Simulation summary

At the HSE06+D3 level, SeS [P1] (-1.5% (010) biaxial strain) shows a volume of 28.5 Å³ per atom.
At the PET-OMat-S (machine-learned potential) level, Ag₂CdGeSe₃Te [Cm] (-0.8% (010) biaxial strain) shows a volume of 28.5 Å³ per atom.
At the DFT-LDA level, PdGaO₂ [R3̄m] shows a volume of 10.9 Å³ per atom.
According to DFT-LDA, CrCu4In [F-43m] has a volume of 12.8 Å³ per atom.
According to PET-OMAD-S (machine-learned potential), RhP [Pnma] has a volume of 13.6 Å³ per atom.
At the vdW-DF2 level, Zr₃Nb₂TiN₆ [P3m1] shows a volume of 11.9 Å³ per atom.
According to PET-OMAD-S (machine-learned potential), α-V2O5 [Pmmn] (-3% biaxial strain in the (100) plane) has a volume of 12.3 Å³ per atom. Measurements on unstrained V2O5 (Pmmn) find a volume of 12.91 Å³/atom (diffraction).
According to PET-MAD-S 1.6 (machine-learned potential), ordered Mg₀.₅Hg₀.₅Te [Pmn2₁] (external pressure of 3 GPa) has a volume of 32.3 Å³ per atom.
According to HSE12s, Co₃Ag₂Cu₃ [P3m1] (remark: doubtful: the cell isn't fully relaxed) has a volume of 14.2 Å³ per atom.
At the r²SCAN level, CoAs₂O₆ [P3̄1m] (remark: not the ground state) shows a volume of 9.9 Å³ per atom.
According to optPBE-vdW, RbAuF6 [R-3m] has a volume of 16.8 Å³ per atom.
At the PET-OMat-S (machine-learned potential) level, CsInTe₂ [I4̄m2] shows a volume of 42.0 Å³ per atom. Measurements on CsInTe2 (C2/c) find a volume of 42.56 Å³/atom (293 K, diffraction).